Simulation summary

According to r2SCAN, NbMoC2 [#189] has a mean atomic volume of 10.9 A^3/atom. According to r²SCAN-L, hexagonal close-packed Ti (+0.5% equibiaxial strain in (11-20)) has a mean atomic volume of 17.4 A^3/atom. Measurements on unstrained Ti (P63/mmc) find a volume of 17.66 Å³/atom (diffraction).